Simulation summary

DFT-LDA gives a 2D sheet of Pb2Bi2S5 [P-3m1] (layer number N = 1) an electron affinity of 5.5 eV.
r2SCAN+D3(BJ)-ATM+SOC gives Ta2RuPt [I4/mmm] a calculated band gap of 0.0 eV.
HSE06 hybrid DFT predicts that the (100) surface of BaPtSi3 [I4mm] (8.8 Å film) has a work function of 3.6 eV.
DFT (PBEsol) gives the (110) surface of ScCoPtGa [F-43m] (6.5 Å film) a net moment of 0.0 μB per atom.
DFT (PBEsol) predicts that a (110) surface slab of Pd4AuCu (~12 Å thick) has a lattice constant a of 3.905 Å, a lattice constant b of 11.35 Å, a mean distance to the nearest neighbour of 2.654 Å and a height between the outermost atoms of 9.951 Å.
HISS+SOC gives a (100)-oriented surface of Cd2ZnTe3 [C2] (thickness t = 13.5 Å) a calculated band gap of 2.2 eV.
HSE12s predicts that the (100) surface of Ti3Al [I4/mmm] (3.9 Å film) has a density of states within about 0.2 eV of the Fermi level of 0.986 states/eV per atom.
HSE06 hybrid DFT gives the neutral Tl_i defect in TlSbTeO6 [P312] (27 atoms per supercell, pure elements as reference) (remark: doubtful: it includes the strain energy of another functional's geometry) a defect formation energy of 1.7 eV.
HSE06 hybrid DFT predicts that Nb3W6TaMo2 [Immm] has a density of states within about 0.4 eV of the Fermi level of 0.403 states/eV per atom and an energy of mixing from NbW2Mo and NbW2Ta in the Immm structure of -5.956 meV/atom.
r2SCAN meta-GGA gives the Ni_Al defect in YGa4Al [Pmma] (1/4 substitution) a lattice constant a of 5.953 Å, a lattice constant b of 4.175 Å, a lattice constant c of 8.839 Å, a mean distance from the doped site to its 12 nearest neighbours of 2.920 Å and a change in volume per atom of -0.974 %.
PET-MAD-S 1.6 (machine-learned potential) predicts that ScTi2Zn6 [P6/mmm] has a shear modulus (Hill average) of 52.25 GPa, a Young's modulus (Hill average) of 130.9 GPa, an elastic constant C11 of 184.6 GPa, an elastic constant C12 of 46.96 GPa, an elastic constant C13 of 56.16 GPa and an elastic constant C33 of 119.5 GPa.
PET-OMat-S (machine-learned potential) predicts that the Ga_Sn defect in CrRu2Sn [R-3m] (1/8 substitution) has a substitution energy of -0.4 eV.
rMS-RPBEl predicts that the As_Pd defect in face-centered cubic palladium (1/27 substitution) has a density of states within about 0.4 eV of the Fermi level of 1.482 states/eV per atom.
HSE06 hybrid DFT gives a (001)-oriented surface of Ta2Cr [I4/mmm] (thickness t = 9.7 Å) a density of states within about 0.2 eV of the Fermi level of 0.378 states/eV per atom.
HISS gives a (110)-oriented surface of Bi3InTe6 [Cmc2_1] (thickness t = 9.6 Å) an electron affinity of 4.4 eV.
HISS gives Te substituting for Cl in LuWO4Cl [P-1] (1 in 4) (remark: doubtful) a calculated widest gap near the Fermi level of 2.157 eV.
BEEF-vdW predicts that the (100) surface of CrPd4Au4 [I4/mmm] (8.4 Å film) (remark: not the ground state) has a work function of 5.1 eV.
HSE06 hybrid DFT gives Ga3Al3P4Sb2 [Cm] a calculated widest gap near the Fermi level of 1.452 eV and a calculated gap between filled and empty levels of 1.452 eV.
DFT (PBEsol) predicts that the N_O defect (next to 1 Cd and 3 Zn) in CdZn4O5 [I-4] (1/15 substitution) has a substitution energy of 4.4 eV.
MGGAC predicts that BeHg3Te3S [R3m] has a hole mass (harmonic mean over directions) of 0.259 m_e.
WC gives the Br_S defect in a sheet of HfSTe (with 25% bromine) a density of states within about 0.4 eV of the Fermi level of 0.359 states/eV per atom.
r2SCAN+SOC predicts that the Cd_Au defect (14-fold site) in Mg4Au3As [R-3m] (1/12 substitution) has a density of states within about 0.4 eV of the Fermi level of 0.263 states/eV per atom.
r2SCAN meta-GGA predicts that a 2D sheet of NbMoS3Se [Pm] (2-layer-thick film) has a calculated band gap of 0.0 eV.
r2SCAN+rVV10 gives a (11-20)-oriented surface of Hf3Co2NiSi3 [P3m1] (thickness t = 5.9 Å) a work function of 4.2 eV.
HSE06 hybrid DFT gives the neutral W_Y defect in YWO4 [Cmmm] (24 atoms per supercell, pure elements as reference) (remark: doubtful: it includes the strain energy of another functional's geometry) a defect formation energy of 6.4 eV.
r2SCAN+D3(BJ)-ATM gives the Ga_Mg defect in CaMgTi2O6 [R3] (1/4 substitution) a net spin moment of the cell of 1 μB and a largest spin moment on one atom of 0.115 μB.
HSEsol predicts that a (110) film of FrTlCl3 (about 8 Å thick, with F for the outermost Cl) has an ionization potential of 6.7 eV.
r2SCAN meta-GGA gives a (11-20)-oriented surface of MgTi3O6 [R-3] (thickness t = 10.3 Å) an ionization potential of 4.2 eV.
In the lab, SrPb3 (Pm-3m) shows a Debye temperature of 135 K (by heat capacity, on a polycrystal). PET-OMAD-S (machine-learned potential) predicts that SrPb3 [Pm-3m] has a longitudinal speed of sound in a polycrystal of 2.450 km/s, a transverse speed of sound in a polycrystal of 1.283 km/s and an elastic Debye temperature of 137.2 K.
r2SCAN meta-GGA gives the (001) surface of Sc3SiSe [P21/m] (15.1 Å film) a work function of 3.1 eV.
MACE-MPA-0 (machine-learned potential) gives a (100)-oriented surface of CaLa2Pt2 [P4/mbm] (thickness t = 11.9 Å) a surface energy of 0.8 J/m².
DFT (PBEsol) predicts that a (001) surface slab of RbAgS3 (roughly 10 angstroms thick, using the ordered phase's crystallographic axes, outermost sulfur atoms replaced by selenium) has a mean distance to the nearest neighbour of 2.414 Å, a height between the outermost atoms of 9.892 Å and a distance from a replaced site to the nearest atom of the rest of the film of 2.238 Å.